When bulk GeO2 (rutile, P42/mnm) is measured, the band gap is 4.6 eV (single crystal, spectroscopic ellipsometry).
Q: What does PBE give for the (001) surface of rutile GeO2 in P42/mnm (4.4 Å film)?
A: The calculated band-gap energy is 0.58 eV.

Experimentally, bulk Ga2O3 (β, C2/m) has an optical gap of 4.7 eV (single crystal, (100) face, UV transmission).
Task: estimate the revPBE result for the beta-gallium oxide (100) surface (t_film = 17.9 Å).
Answer: calculated band-gap energy 2.32 eV

Task: estimate the PBE result for the cubic ordered Mg0.75Cd0.25 (111) surface in Pm-3m (t_film = 10.0 Å).
Answer: calculated band-gap energy 0.00 eV

Task: estimate the HSE06 result for rhombohedral ScInO3 in R-3.
Answer: calculated band-gap energy 5.11 eV

Task: estimate the HSE06@PBE result for the (11-20) surface of BeCdZnSe3 in P3m1 (5.9 Å film).
Answer: calculated band-gap energy 2.91 eV

When In0.5Al0.5P (zincblende random alloy, F-43m) is measured, the smallest direct gap is 2.6 eV (film, low-temperature optical absorption).
Q: What does PBE give for the (11-20) surface of CuPt-ordered InAlP2 in R3m (6.1 Å film)?
A: The calculated band-gap energy is 0.66 eV.

Measurements on bulk Cu2GeS3 (Cc) find a band gap of 1.65 eV (powder, 295 K, quantum-efficiency edge).
Task: estimate the LDA result for the monoclinic copper germanium sulfide (010) surface (t_film = 17.0 Å).
Answer: calculated band-gap energy 0.29 eV

In experiments on bulk Rh (Fm-3m), the band gap is 0 eV (a metal, no gap).
Q: What does PBE give for the hcp rhodium (10-11) surface (t_film = 6.2 Å)?
A: The calculated band-gap energy is 0.00 eV.

Q: What does HSE06 give for elpasolite Cs2KCrF6?
A: The calculated band-gap energy is 5.96 eV.

Q: What does r2SCAN give for tetragonal CaNi2O4 in I4_1/a?
A: The calculated band-gap energy is 0.82 eV.

Q: What does HSE06@PBE give for rhombohedral lanthanum oxyfluoride?
A: The calculated band-gap energy is 6.50 eV.

Q: What does HSE06@PBE give for WMoO6 in Pm?
A: The calculated band-gap energy is 2.96 eV.

Task: estimate the PBEsol result for orthorhombic BaCaTiNbO6 in Pmmm.
Answer: calculated band-gap energy 0.00 eV

Task: estimate the PBEsol result for the MnP-type zirconium monotelluride (001) surface in Pnma (t_film = 3.5 Å).
Answer: calculated band-gap energy 0.00 eV

Q: What does PBE+D4 give for the (11-20) surface of GaAlN2 in P3m1 (6.3 Å film)?
A: The calculated band-gap energy is 2.30 eV.

Task: estimate the B3LYP result for orthorhombic Na2CdS2 in Ibam.
Answer: calculated band-gap energy 3.09 eV